Computed values

At the PBE level, the (001) face of baddeleyite (ZrO$_2$) (10.6 Å thin film) shows a theoretical band gap of 3.9 eV. In experiments on bulk ZrO2 (P21/c), the band gap is 5.5 eV. At the HSE06 level, ordered Mg$_{0.5}$Cd$_{0.25}$Zn$_{0.25}$O (Cm) shows a theoretical band gap of 2.7 eV. At the rSCAN level, a two-dimensional (2D) nanosheet of SbOBr shows a theoretical band gap of 2.0 eV. According to r2SCANh, ordered In$_{0.5}$Al$_{0.5}$N (P3m1) has a theoretical band gap of 2.2 eV. Measurements on In0.5Al0.5N (alloy, wurtzite, P63mc) find an optical gap of 2.56 eV (film, sputtered on sapphire, degenerate n-type 10^20-10^21 cm-3, Burstein-Moss shifted). At the HSE06 level, a sheet of WMoSe2Te2 (Pm) (2 layers) shows a theoretical band gap of 1.6 eV. At the SCAN level, ordered Sn$_{0.375}$Si$_{0.125}$Ge$_{0.5}$ (P3m1) shows a theoretical band gap of 0.0 eV. At the HSE06@PBE level, a (001)-oriented trirutile ZnSb$_2$O$_6$ surface (18.7 Å thin film) shows a theoretical band gap of 2.4 eV. In the lab, bulk ZnSb2O6 (P42/mnm) shows a band gap of 3.35 eV (powder, UV-vis diffuse reflectance). At the PBE level, the (010) surface of Ba2LaNbO6 (C2/m) (9.2 Å film) shows a theoretical band gap of 2.1 eV.